First-principles data

[DFT-LDA] As2 O1 Sr4 (space group I4mm, #107) (remark: doubtful): average electronic part of the relative permittivity = 8.866, directionally averaged long-wavelength refractive index = 2.978
[MS1] Al5 As1 In1 Sb5 (space group P3m1, #156): electron effective mass m* = 0.10 m_0
[DFT (PBEsol)] Au6BSn2 (space group Fm-3m): formation energy = 0.09 eV atom⁻¹
[DFT (PBEsol)] Heusler VNi2Al: atomic volume = 11.8 Å3/atom
[PBEsol+DMFT] Co2 La1 Sb2 (space group Fmmm, #69): largest screened d-shell local moment in the paramagnetic phase = 0.539 μ_B, maximum short-time (τ = 0) d-shell moment = 1.421 μ_B, quasiparticle mass enhancement = 1.960
[PBEsol+DMFT] fluorite-type cobalt disilicide, under +4.5% shear between [110] and [001]: largest screened d-shell local moment in the paramagnetic phase = 0.052 μ_B, maximum short-time (τ = 0) d-shell moment = 1.272 μ_B, quasiparticle mass enhancement = 1.105
[DFT (PBEsol)] Al2 In1 N7 Y4 (space group R3m, #160): low-frequency dielectric constant = 40.3
[DFT (PBEsol)] Cu2 P4 Si1 Sn1 (space group I-4, #82): formation energy = -0.08 eV atom⁻¹
[DFT (PBEsol)] thortveitite-type scandium disilicate, -0.5% axial strain in the [001] direction: atomic volume = 11.4 Å3/atom [observed: unstrained Sc2Si2O7 (C2/m): volume 11.47 Å³/atom (diffraction)]
[DSH] Ba2AlTaO6 (barium aluminum tantalate) (space group Fm-3m, #225): theoretical minimum direct energy gap = 6.406 eV
[HSE06 hybrid DFT] Au1 Ga1 Zr1 (space group P6_3mc, #186): N(E) within ~0.2 eV of EF = 0.205 states/eV per atom
[r2SCAN meta-GGA] Br6 Hg1 In1 Rb1 (space group P312, #149): low-frequency dielectric constant = 8.8
[HISS] Cd1 Pb1 S2 (space group R-3m, #166): theoretical minimum direct energy gap = 2.061 eV
[DFT (PBEsol)] Zn2SnGe2O8 (space group C2/m): formation energy = -1.60 eV atom⁻¹
[HSE06 hybrid DFT] Be2 Mg1 N2 (space group P-3m1, #164): atomic volume = 7.5 Å3/atom [observed: volume 7.70 Å³/atom (diffraction)]
[r2SCAN+rVV10] Mo1 Se4 Zr1 (space group Pmmn, #59), using the ZrMoS4 cell parameters (remark: without LO-TO splitting): maximum zone-center phonon frequency (no LO-TO splitting) = 318 cm⁻¹